When CuRhCo6Ta4 (space group Cm) ((100)-plane biaxial strain: -0.8%) is calculated with DFT (PBEsol), the volume per atom is 13 A^3/atom. Measurements on unstrained InTe (tetragonal, I4/mcm) find a density of 6.29 g/cm³. When InTe (space group P-6m2) ((0001)-plane biaxial strain: -1.5%) is calculated with PBE+D3(BJ), the a is 4.245 Å, the lattice constant c is 17.49 Å, the crystallographic density Dx is 5.899 g/cm3, the mean nearest-neighbour (NN) spacing is 2.805 Å, the shortest Te–neighbor distance in the first coordination shell is 2.836 Å and the distance from tellurium to the furthest atom in its first coordination sphere is 2.839 Å. When Ti3HfSi2Ge2 (space group Pm) is calculated with PET-OMAD-S (machine-learned potential), the lowest zone-centre optic mode frequency (negative when imaginary) is 112.9 cm-1. We ran PET-MAD-S 1.6 (machine-learned potential) on an atomically thin sheet of In2SeS (isotropic in-plane strain of -1.2%) and found that its lowest zone-centre optic mode frequency (negative when imaginary) is 37.31 cm-1. When cubic double perovskite TaPb2ScO6 is calculated with MACE-MPA-0 (machine-learned potential), the volume per atom is 14 A^3/atom. When TiZrSn2O6 (space group Pmm2) (uniaxially strained by -1.5% along [010]) is calculated with DFT (PBEsol), the theoretical direct gap Eg,dir is 1.463 eV. We ran DFT (PBEsol) on ZnMgSbI (space group P3m1) and found that its formation energy is -0.3 eV per atom. Experiment gives IrO2 (P42/mnm) a volume of 10.68 Å³/atom (diffraction). When IrO2 (space group P42/mnm) is calculated with WC, the volume per atom is 11 A^3/atom. As measured, unstrained ScN (rock-salt, Fm-3m) has a smallest direct gap of 2.1 eV. When B1 ScN (fixed HfN cell) is calculated with DFT (PBE) (remark: doubtful: the gap is so narrow that the bands may be crossed or inverted), the theoretical direct gap Eg,dir is 0.968 eV. As measured, Fe (Fm-3m) has a Young's modulus of 120 GPa (austenite (fcc), 1185 K, dynamic technique), a C11 of 154 GPa (γ (fcc), single crystal, 1428 K, adiabatic, approximate), a C12 of 122 GPa (γ (fcc), single crystal, 1428 K, adiabatic, approximate) and a C44 of 77 GPa (γ (fcc), single crystal, 1428 K, adiabatic, approximate). As measured, Fe (Im-3m) has a shear modulus of 82 GPa (polycrystal, electrolytic). When fcc Fe (space group Fm-3m) is calculated with SevenNet-l3i5 (machine-learned potential) (remark: doubtful: the cell is unstable against strain in DFT), the shear modulus (VRH average) is 68.73 GPa, the Young's modulus (Voigt–Reuss–Hill average) is 173.7 GPa, the second-order elastic constant C11 is 138.8 GPa, the second-order elastic constant C12 is 114.0 GPa and the second-order elastic constant C44 is 174.1 GPa. We ran PET-MAD-S 1.6 (machine-learned potential) on CsGeBrI2 (space group P4/mmm) (fixed CsGeClI2 cell) and found that its lowest zone-centre optic mode frequency (negative when imaginary) is -77.28 cm-1. We ran r2SCAN meta-GGA on Sn2Au2CuAg (space group Cmcm) ((001)-plane biaxial strain: +1.2%) and found that its DOS within ~0.4 eV of EF is 0.314 states/eV per atom and its ⟨σ∥⟩ (tension positive) is 1.400 GPa.